Calculated properties

orthorhombic AlZnSbTe in Pmn2_1, no. 31 / r2SCANh / calculated band gap: 2.3 eV
tetragonal AlHg2CuS4 in I-4, no. 82 / r2SCAN+rVV10 / magnetic moment: 0.0 μB per atom
tetragonal Sn4CaTe5 in I4/mmm, no. 139 / r2SCAN+rVV10 / lattice thermal conductivity along a at 300 K by the Boltzmann equation in r2SCAN: 1.73 W/(m K) / lattice thermal conductivity along b at 300 K by the Boltzmann equation in r2SCAN: 1.73 W/(m K) / lattice thermal conductivity along c at 300 K by the Boltzmann equation in r2SCAN: 0.84 W/(m K) / free path beyond which half of the heat is carried at 300 K by the Boltzmann equation in r2SCAN: 3.0 nm / mean lattice thermal conductivity with one isotope of each element at 300 K by the Boltzmann equation in r2SCAN: 1.45 W/(m K) / share of the heat-carrying phonons' scattering that is by four-phonon collisions at 300 K by the Boltzmann equation in r2SCAN: 30.4 %
Ag4CdGe2S7 in Cc / r2SCAN+rVV10 / density: 4.88 g/cm³ / energy above competing phases: 6 meV/atom / cohesive energy: 3.47 eV/atom
orthorhombic ordered Ga0.5Al0.5N in Pna2_1, no. 33, (010) surface / r2SCAN+rVV10 / surface energy: 2.5 J/m²
monoclinic FeCuNa2O4 in P2/m, no. 10, gap: HSE06, wavelength: 365, period: 100, width: 30, height: 150 / r2SCAN+U, with independent particles / film's refractive index n at 365 nm: 2.26 / film's extinction coefficient k at 365 nm: 1.04
olivine-type SnMg2Se4, (100) surface / r2SCAN+rVV10 / surface energy: 0.4 J/m²
Sr2NiMoO6 in I4/m / HSE06 (remark: without scattering by spins) / lattice thermal conductivity along a at 300 K by the Boltzmann equation in HSE06: 2.27 W/(m K) / lattice thermal conductivity along b at 300 K by the Boltzmann equation in HSE06: 2.27 W/(m K) / lattice thermal conductivity along c at 300 K by the Boltzmann equation in HSE06: 2.54 W/(m K) / mean lattice thermal conductivity with one isotope of each element at 300 K by the Boltzmann equation in HSE06: 2.37 W/(m K) / lattice thermal conductivity in its best direction at 300 K by the Boltzmann equation in HSE06: 2.54 W/(m K)
InNbO4 in P2/c / HSE06+D3 / calculated band gap: 5.0 eV
monoclinic AlCuTeSe in Cc, no. 9 / r²SCAN / lattice thermal conductivity in its best direction at 300 K by the Boltzmann equation in r2SCAN: 7.44 W/(m K)
tetragonal Au2NbTa2 in I4/mmm, no. 139 / r2SCAN, for the best-conducting or the mean polarisation (remark: above a zero of ε1 at 0.85 eV that is too damped to count) / energy of the lowest plasmon for the best-conducting or the mean polarisation: 15.88 eV
orthorhombic Mn3WB4 in Pmm2, no. 25, double counting: fixed, bands: r2scan, kelvin: 600 / r2SCAN+DMFT at 600 K with a fixed double counting / resistivity's change with a tenth of the assumed scattering rate: 10 % / paramagnet's power factor at 600 K by DMFT: 0.5 μW/(cm K²) / paramagnet's electronic thermal conductivity at 600 K by DMFT: 13.3 W/(m K)
tetragonal ordered Cd0.2Zn0.8Te in I-4, no. 82 / HSE06 / calculated band gap: 2.1 eV
cubic CoMn in Pm-3m, no. 221 / r²SCAN / calculated band gap: 0.0 eV
orthorhombic Nb8SrO14 in Pbam, no. 55 / r²SCAN / calculated band gap: 0.4 eV
wolframite-type scandium tantalate / G0W0 with spin-orbit coupling / calculated band gap: 6.3 eV
hexagonal Pb3CuCa5 in P6_3/mcm, no. 193 / r²SCAN / ratio of the second-greatest to the greatest of the three principal plasma energies: 0.46 / share of sunlight that a flat surface absorbs: 46 % / transmittance of daylight through a film 200 nm thick: 0.00 % / plasmonic quality −ε1/ε2 at 555 nm: 0.28 / reflectance at 555 nm: 57 % / contrast of the reflectance between polarisations at 555 nm: 14 points
tetragonal CoSmSrO4 in I4mm, no. 107 / HSE06 (remark: 4f levels left out) / calculated least direct gap: 3.08 eV
anorpiment (arsenic trisulfide) in P-1, no. 2 / r2SCAN+rVV10 / magnetic moment: 0.0 μB per atom
orthorhombic Sn2Mg5Sr in Immm, no. 71 / r²SCAN / volume: 27 Å³ per atom
cubic V (vanadium) in Pm-3n, no. 223 / r2SCAN+rVV10 / volume: 13 Å³ per atom; vs experiment: V (Im-3m): volume 13.86 Å³/atom (diffraction)
tetragonal MgY2Ge2 in P4/mbm, no. 127 / r²SCAN / volume: 22 Å³ per atom
orthorhombic BiTi2Zr in Cmcm, no. 63 / r²SCAN / magnetic moment: 0.0 μB per atom
Sr4Ta25O40 in P2/m, (001) surface / r²SCAN / surface energy: 0.8 J/m²